zinc-blende boron phosphide [#216] (external pressure of 2 GPa) was studied in PBE, where its theoretical band-gap energy equals 1.2 eV. As measured, BP (F-43m) at ambient pressure has a band gap of 2.2 eV (powder, optical spectroscopy).

zinc-blende copper(I) chloride [#216] was studied in GFN1-xTB (tight binding), where its theoretical band-gap energy equals 1.8 eV. Experiment gives CuCl (F-43m) a band gap of 3.4 eV (direct).

Within TASK, KZnAs [#194] (in the KZnSb lattice) is found to have a theoretical band-gap energy of 0.8 eV.

stishovite (SiO2) [P42/mnm] (-1% uniaxial strain along [100]) was studied in PBEsol, where its theoretical band-gap energy equals 5.5 eV. In experiments on unstrained SiO2 (P42/mnm), the optical gap is 8.75 eV (single crystal, 290 K, optical absorption threshold).

ε-cobalt monosilicide (external pressure of 1.5 GPa) was studied in PBE, where its theoretical band-gap energy equals 0.0 eV.

CaGaSiH [#156] (under biaxial strain of -1.5% in the (0001) plane) was studied in HSE06, where its theoretical band-gap energy equals 0.7 eV.

Within LDA, HT-lithium cobalt oxide is found to have a theoretical band-gap energy of 0.9 eV.

Within GLLB-SC, α-copper gallium oxide is found to have a theoretical band-gap energy of 2.1 eV. When it is measured, the band gap is 2.55 eV (powder, optical absorption).

CuAu-ordered GaAlN2 [P-4m2] (+0.5% biaxial strain in the (001) plane) was studied in revPBE, where its theoretical band-gap energy equals 2.8 eV.

Within PBEsol, rhombohedral barium titanate is found to have a theoretical band-gap energy of 2.3 eV. In the lab, BaTiO3 (tetragonal, P4mm) shows a band gap of 3.2 eV.

Within GW (G₀W₀@PBE), Li2CN2 (lithium cyanamide) [#139] (remark: doubtful: the step to a band edge, which was taken from another method's bands, may not hold here) is found to have a theoretical band-gap energy of 5.9 eV.

Within PBEsol, Ca2PBr [#166] (in the Ca2PI lattice) is found to have a theoretical band-gap energy of 1.6 eV.